{"compound": "Ge4S2SeTe", "space_group": "Pm, #6", "method": "SevenNet-l3i5 (machine-learned potential)", "remark": "doubtful: it includes the strain energy of another functional's geometry", "formation energy [eV per atom]": -0.18}
{"compound": "Hg2STe", "space_group": "P-4m2, #115", "system": "[001] axis strained uniaxially by +1%", "method": "r2SCAN+rVV10", "volume [Å³ per atom]": 30.2}
{"compound": "MnS", "space_group": "P6_3/mmc, #194", "system": "at 5 gigapascals", "method": "DFT-r2SCAN", "density of states within about 0.2 eV of the Fermi level [states/eV per atom]": 0.102, "largest spin moment on one atom [μB]": 3.497, "experimental value": "MnS (Fm-3m) at ambient pressure: ordered moment = 4.54 μB (powder, for Mn, 4.2 K, neutron diffraction)"}
{"compound": "Li5AgCl6", "space_group": "P-3m1, #164", "method": "WC", "hole mass (harmonic mean over directions) [m_e]": 3.469}